Simulation summary

Crystal; Symmetry; Case; Method; Remark; Result; experiment
BeZnGe2As4; I-4; -; PBEsol+D3(BJ); -; "directional harmonic mean hole mass ⟨1/mh*⟩⁻¹ 0.138 m₀; frequency of the highest optical mode at Γ in the computed cell 546.1 cm⁻¹; energy relative to the composition-weighted average of ZnGeAs2 and BeGeAs2 in their I-42d forms 8.060 meV atom⁻¹"; -
TiNb2TaC4; Pmmm; -; PBEsol; -; Debye characteristic temperature from elastic data 742.0 K; -
Ru2Si3; P63/mmc; -; rMS-RPBEl; -; density of states N(E) averaged over approximately EF ± 0.2 eV 0.513 states/eV per atom; -
NaLi2ScP2; P-3m1; -; HSEsol; -; frequency of the highest optical mode at Γ in the computed cell 502.8 cm⁻¹; -
YPSe4; P-1; -; HSE06+D3; -; atomic volume 27.7 Å3/atom; -
Ag2HgSiSe4; I-42m; +4.5% shear strain between [110] and [001]; r2SCAN; -; "strain energy 2.794 meV atom⁻¹; σ_shear 0.779 GPa"; -
MgPSe; Pmn21; -; revTPSS; -; density of states N(E) averaged over approximately EF ± 0.2 eV 0.339 states/eV per atom; -
CuAu-type NbIr; -; -0.8% biaxial strain in the (110) plane; PBEsol; without LO-TO splitting; highest Γ-point phonon frequency 211 cm⁻¹; -
ScNaSSe; R3m; -; PET-MAD-S 1.6 (machine-learned potential); without LO-TO splitting; highest Γ-point phonon frequency 329 cm⁻¹; -
Nb3C2; P4/mbm; -; HSE06; -; density of states N(E) averaged over approximately EF ± 0.4 eV 0.343 states/eV per atom; -
YAlSi; P-62m; -; SG4; -; atomic volume 19.0 Å3/atom; YAlSi (Cmcm): volume = 19.57 Å³/atom (diffraction)
Pb2MnO2Cl2; I4/mmm; -; HSE06; doubtful: it includes the strain energy of another functional's geometry; formation enthalpy -1.31 eV/atom; -